DFT results

When V3TaN in Pm-3m is calculated with HISS+SOC, the calculated band gap is 0.00 eV. We ran HSE12 on trigonal ordered CGe$_{0.5}$Si$_{4.5}$ in P3m1, #156 and found that its atomic volume is 16.8 Å³ per atom. When trigonal HfTaSi$_{2}$C$_{4}$ in P3m1, #156 is calculated with rMS-RPBEl, the ΔE$_{f}$ is -0.03 eV per atom. We ran PET-OMat-S (machine-learned potential) on Mg3TiPd4 in P4/mmm and found that its C44 is 56.87 GPa and its Poisson's ratio (Hill) is 0.367. When ZnPbF6 in R-3 is calculated with DD-RSH-CAM, the calculated minimum vertical band gap is 7.529 eV. When Ge3As4 in Fd-3m is calculated with HSE06, the atomic volume is 22.1 Å³ per atom. When NbVPt2 in P4/mmm is calculated with r²SCAN, the atomic volume is 15.1 Å³ per atom. When monoclinic SrO$_{2}$ in C2/c, #15 (at p = 7.5 GPa) is calculated with GGA-PBEsol (remark: without LO-TO splitting), the top zone-centre optical mode is 972 cm-1. In the lab, SrO2 (I4/mmm) at ambient pressure shows a highest zone-centre phonon of 865 cm⁻¹ (powder, Raman). When CdHg3S4 in R3m (at 0.5 GPa) is calculated with r²SCAN (remark: doubtful: the gap is so narrow that the bands may be crossed or inverted), the calculated band gap is 0.13 eV. We ran vdW-DF3-opt2 on tetragonal TiNbN in P4/nmm, #129 and found that its D(E) averaged from about 0.2 eV below to about 0.2 eV above E$_{F}$ is 0.532 states/eV per atom. When cubic Pt$_{7}$Ga in Fm$\bar{3}$m, #225 is calculated with PBEsol+SOC (remark: doubtful), the D(E) averaged from about 0.2 eV below to about 0.2 eV above E$_{F}$ is 1.108 states/eV per atom. When L10 CoPt in P4/mmm (+1% uniaxial strain along [001]) is calculated with optB88-vdW, the D(E) averaged from about 0.2 eV below to about 0.2 eV above E$_{F}$ is 1.134 states/eV per atom, the Fermi-surface average of v$_{F}$ is 3.838 10⁵ m/s, the near-E$_{F}$ spin polarization is -63.68 %, the maximum local spin moment is 1.843 Bohr magnetons, the E$_{strain}$ is 0.872 meV atom⁻¹ and the uniaxial tensile stress (negative in compression) is 2.067 GPa. In experiments on CoPt (P4/mmm), the ordered moment is 1.7 μB (for Co, on a powder). We ran r²SCAN on cubic ordered Ba$_{0.25}$Ca$_{0.75}$Se in Pm$\bar{3}$m, #221 and found that its ΔE$_{f}$ is -2.24 eV per atom. We ran LAK on CsRbSr2Bi2 in P4mm and found that its calculated band gap is 0.81 eV. When powellite (CaMoO$_{4}$) is calculated with LDA, the atomic volume is 12.2 Å³ per atom. Measurements on CaMoO4 (I41/a) find a volume of 12.98 Å³/atom (diffraction). We ran GGA-PBEsol on C15 ZrCo$_{2}$ (uniaxial strain ε = +1.6% along [001]) and found that its phonon-limited in-plane resistivity ρ$_{ab}$ at room temperature is 44.55 micro-ohm cm, its phonon contribution to the c-axis resistivity at room temperature is 42.84 micro-ohm cm, its λ$_{e}$-ph is 0.530 and its electron MFP at room temperature is 2.145 nm. When tetragonal Li$_{3}$ReO$_{4}$ in I$\bar{4}$2m, #121 is calculated with r²SCAN, the atomic volume is 10.8 Å³ per atom. We ran GGA-PBEsol on tetragonal Y$_{2}$O$_{2}$Te in I4/mmm, #139 (at p = 5 GPa) and found that its atomic volume is 17.7 Å³ per atom. When CuNiGe3O8 in Cm is calculated with PBEsol+SOC, the magnetic moment is 0.23 μ_B/atom. When Mg2GeO4 in P-3m1 is calculated with r²SCAN+D3(BJ), the highest zone-center phonon frequency of the computed cell is 811.7 cm-1. When monoclinic Zr$_{3}$C in C2/m, #12 is calculated with HISS, the D(E) averaged from about 0.4 eV below to about 0.4 eV above E$_{F}$ is 0.596 states/eV per atom. When orthorhombic Ti$_{3}$Ta$_{6}$MoW$_{2}$ in Immm, #71 is calculated with EAM (force field), the atomic volume is 17.2 Å³ per atom. We ran PET-OMAD-S (machine-learned potential) on tetragonal Rh$_{2}$IrAl$_{3}$ in P4/mmm, #123 and found that its frequency of the lowest Γ-point optical mode (negative values denote imaginary frequencies) is 101.0 cm-1. When cubic TaRhNi$_{4}$ in F$\bar{4}$3m, #216 is calculated with r²SCAN+rVV10, the D(E) averaged from about 0.2 eV below to about 0.2 eV above E$_{F}$ is 1.018 states/eV per atom.